DFT results

Compound; Space group; Case; expt.; Theory; Remark; Result
SeS2; R-3m, No. 166; -; -; r2SCAN; -; electronic dielectric permittivity ε_el (r2SCAN meta-GGA) 18.14
Ca2InN; Cmcm, No. 63; -; -; r2SCAN+rVV10, from the optical spectrum; -; conduction-electron plasma energy 2.84 eV
LiSrBiTe; P4/nmm, No. 129; -; -; r2SCAN+rVV10; -; "mass per unit volume 6.08 g cm⁻³; formation energy with respect to competing phases 25 meV/atom; cohesive energy per atom 3.36 eV per atom; DOS at the Fermi level 0.17 per eV per atom"
TiMn2B4; Immm; -; -; r2SCAN; -; "site magnetic moment (max.) 2.35 Bohr magnetons; spontaneous magnetization 0.90 T; magnitude of the spin polarization at the Fermi level 2 %; ferromagnetic stabilization energy relative to the lowest competing magnetic order 24.3 meV per magnetic atom"
MoCu2Ga4; I4/mmm, No. 139; -; -; anisotropic Eliashberg theory in PBEsol; -; T_c (aniso. Eliashberg) 0.2 K
RbGeBr3; R3m, No. 160; -; -; r2SCAN+rVV10; -; net magnetic moment μ 0.0 μB/atom
TcRu2RhB6; P-6m2; -; -; r2SCAN; -; "mass per unit volume 8.25 g cm⁻³; formation energy with respect to competing phases 31 meV/atom; cohesive energy per atom 6.52 eV per atom; DOS at the Fermi level 0.27 per eV per atom"
LaAu2In2; I4/mmm, No. 139; -; -; r2SCAN; -; "maximum phonon frequency ω_max at the Gamma point (no NAC) 152 cm-1; wavenumber of the softest optical phonon 40 cm-1; frequency ω for in-phase motion of lanthanum and its periodic copies 70 cm-1"
hieratite (K2SiF6); -; -; formation enthalpy = -2956 kJ/mol (298 K); r2SCAN; -; enthalpy of formation -3.4 eV per atom
UV2O8; C2/m; -; -; r2SCAN+rVV10; without LO-TO splitting; highest Γ-point phonon frequency 981 cm-1
LiBaBr3; Ama2; -; -; r2SCAN; -; enthalpy of formation -2.2 eV per atom
Cd5(BO3)3F; Cm, No. 8; -; -; HSE06; -; computed minimum vertical gap between the valence and conduction bands 3.46 eV
KLi3Se2; P-3m1; -; -; r2SCAN+rVV10; -; net magnetic moment μ 0.0 μB/atom
CsAuF6; R-3, No. 148; -; -; HSE06; -; computed minimum vertical gap between the valence and conduction bands 4.58 eV
NaAg2BiO4; P2/c, No. 13; temperature: 300; -; r2SCAN; -; "τ_4ph⁻¹/τ_tot⁻¹ for heat-carrying modes (r2SCAN-BTE, T = 300 K) 18 %; r2SCAN BTE mean free path Λ_50 at 50% thermal conductivity accumulation at room temperature 6.5 nm"
LiZn2; P63/mmc, No. 194; -; -; r2SCAN+rVV10, from the Fermi surface; -; average plasma frequency 8.23 eV
RuSb; P213, No. 198; -; RuSb (Pnma): volume = 18.15 Å³/atom (diffraction); r2SCAN; -; cell volume per atom 19 Å³/atom
TeIBr; P21; -; -; r2SCAN+D4; -; computed minimum vertical gap between the valence and conduction bands 1.14 eV
Zn2Ga7P9; Imm2; -; -; r2SCAN; -; net magnetic moment μ 0.0 μB/atom
Li2IrTlH6; R-3, No. 148; -; -; G₀W₀@r2SCAN (with r2SCAN's spin-orbit coupling added); -; "computed smallest direct gap from G0W0 with spin-orbit coupling 3.68 eV; computed G0W0+SOC direct–fundamental gap difference 0.22 eV"
BiSF; Pnma; -; -; r2SCAN+rVV10; -; "position of the strongest Raman peak 60 cm-1; differential Raman cross-section per unit volume of the most intense peak above 50 cm⁻¹ 5594.0 10⁻⁹ per cm and steradian; combined scattering efficiency of all Raman peaks above 50 cm⁻¹ (longitudinal optical phonons omitted) 19015.1 10⁻⁹ per cm and steradian; area fraction of the most intense Raman band among all bands above 50 cm⁻¹ (excluding longitudinal modes) 29 %; maximum phonon frequency ω_max at the Gamma point (no NAC) 327 cm-1"
LaLu5Ru2Rh2; P4mm; -; -; r2SCAN; the magnetic order is undecided; "site magnetic moment (max.) 0.06 Bohr magnetons; spontaneous magnetization 0.02 T; magnitude of the spin polarization at the Fermi level 27 %; ferromagnetic stabilization energy relative to the lowest competing magnetic order 3 meV per magnetic atom"
K2ZnTe2; Ibam, No. 72; -; -; r2SCAN+rVV10; -; "mass per unit volume 3.81 g cm⁻³; formation energy with respect to competing phases -51 meV/atom; cohesive energy per atom 2.74 eV per atom"
TaVP; I4/mmm; wavelength: 450, thickness: 10; -; PBEsol, from the optical spectrum; -; conduction-electron plasma energy 4.57 eV
Li2HfWO6; R3, No. 146; -; -; r2SCAN, of the electrons alone, at long wavelengths; -; "refractive index 2.173; birefringence magnitude 0.028"
LiNiO2; P21/c; -; -; r2SCAN; the magnetic order is undecided; "site magnetic moment (max.) 0.84 Bohr magnetons; spontaneous magnetization 0.00 T; ferromagnetic stabilization energy relative to the lowest competing magnetic order 0.0 meV per magnetic atom"
Sr2AlAsO6; Fm-3m, No. 225; -; -; r2SCAN; -; electron effective mass m* 0.32 m_0
ScHf3CN3; Pm-3m, No. 221; -; -; r2SCAN; -; cell volume per atom 12 Å³/atom
SrCa2PN; Cc, No. 9; -; -; r2SCAN; -; enthalpy of formation -1.2 eV per atom
half-Heusler HfRhSb; -; -; -; r2SCAN; -; cell volume per atom 20 Å³/atom
Rb2LiAlH6; Fm-3m, No. 225; -; -; r2SCAN+rVV10; -; computed minimum vertical gap between the valence and conduction bands 3.35 eV
BaSn2Bi; P4/mmm, No. 123; -; -; r2SCAN; -; "mass per unit volume 7.59 g cm⁻³; formation energy with respect to competing phases 161 meV/atom; cohesive energy per atom 3.11 eV per atom; DOS at the Fermi level 0.66 per eV per atom"